Experiment gives BiIS (Pnma) a volume of 29.62 Å³/atom (diffraction). We ran BLYP on demicheleite-(I) (BiIS) (remark: it relaxed far from the starting structure) and found that its volume is 51 Å^3/atom.
In experiments on NaP2S6Sm (P21/c), the volume is 21.80 Å³/atom (diffraction). We ran revTPSS on NaP2S6Sm (P21/c, monoclinic) and found that its volume is 22 Å^3/atom.
In experiments on CeCu2Si2 (I4/mmm), the volume is 16.59 Å³/atom (198 K, diffraction). When CeCu2Si2 (I4/mmm) is calculated with r²SCAN+D4, the volume is 16 Å^3/atom.
In the lab, IIn (Cmcm) shows a volume of 37.20 Å³/atom (diffraction). When IIn (Cmcm, orthorhombic) is calculated with AM05, the volume is 36 Å^3/atom.
As measured, H2MgO2 (P-3m1) has a volume of 8.20 Å³/atom (diffraction). When brucite H2MgO2 is calculated with LAK, the volume is 8 Å^3/atom.
We ran PBEsol on spinel Co2O4Zn and found that its volume is 9 Å^3/atom.
When Rh3Th (Pm-3m) is measured, the volume is 17.73 Å³/atom (diffraction). When L12 Rh3Th is calculated with r²SCAN+rVV10, the volume is 17 Å^3/atom.
Measurements on Br3Mo (Pmmn) find a volume of 28.70 Å³/atom (298 K, diffraction). We ran r²SCAN0 on Br3Mo (Pmmn, orthorhombic) and found that its volume is 32 Å^3/atom.
Experiment gives Bi2Ge3O9 (P63/m) a volume of 14.86 Å³/atom (diffraction). We ran revPBE+D3 on Bi2Ge3O9 (P63/m) and found that its volume is 15 Å^3/atom.
Measurements on Sb2Te3 (R-3m) find a volume of 31.24 Å³/atom (diffraction). When alpha-Sb2Te3 is calculated with PBEsol, the volume is 32 Å^3/atom.
When CdEuGeS4 (Ama2, orthorhombic) is calculated with revPBE+D3, the volume is 23 Å^3/atom.
In experiments on IrSnZr (P-62m), the volume is 18.88 Å³/atom (diffraction). We ran PET-OMat (a learned potential that was trained on PBE), at its own relaxed structure and not DFT's on IrSnZr (P-62c, hexagonal) and found that its volume is 19 Å^3/atom.
Experimentally, PbTe3Tl4 (I4/mcm) has a volume of 31.96 Å³/atom (diffraction). When PbTe3Tl4 (I4/mcm, tetragonal) is calculated with optB88-vdW, the volume is 34 Å^3/atom.
Measurements on Sb (R-3m) find a volume of 30.20 Å³/atom (diffraction). When rhombohedral Sb (R-3m) is calculated with optB88-vdW, the volume is 32 Å^3/atom.
We ran r²SCANh on H3NaO6Se2 (P21/c, monoclinic) and found that its volume is 12 Å^3/atom.
As measured, KZnF3 (Pm-3m) has a volume of 13.29 Å³/atom (diffraction). When perovskite KZnF3 (Pm-3m) is calculated with revPBE, the volume is 15 Å^3/atom.
In experiments on AlO3Y (P63/mmc), the volume is 12.34 Å³/atom (diffraction). We ran PBEsol, at 300 K with vibrations, on the crystal relaxed again in that on YAP (AlO3Y) and found that its volume is 10 Å^3/atom.
Experiment gives GeI2 (P-6m2) a volume of 32.94 Å³/atom (diffraction). We ran HSE06 on CdI2-type GeI2 (P-3m1) and found that its volume is 41 Å^3/atom.
When AuCl3 (P21/c) is measured, the volume is 26.81 Å³/atom (diffraction). We ran vdW-DF3-opt2 on AuCl3 (P21/c, monoclinic) and found that its volume is 26 Å^3/atom.
When Ba4O10Ru3 (Cmce, orthorhombic) is calculated with AM05, the volume is 14 Å^3/atom.
We ran BEEF-vdW on half-Heusler CdLiP (F-43m, cubic) and found that its volume is 19 Å^3/atom.
Experimentally, B3KO9Zn4 (P2/c) has a volume of 12.70 Å³/atom (diffraction). When B3KO9Zn4 (P2/c, monoclinic) is calculated with r²SCAN+D3, the volume is 12 Å^3/atom.
Experiment gives SSr (Fm-3m) a volume of 27.27 Å³/atom (diffraction). We ran PBEsol on B1 SSr and found that its volume is 27 Å^3/atom.
We ran PBE+D3 on LaAl (Cmcm) and found that its volume is 25 Å^3/atom.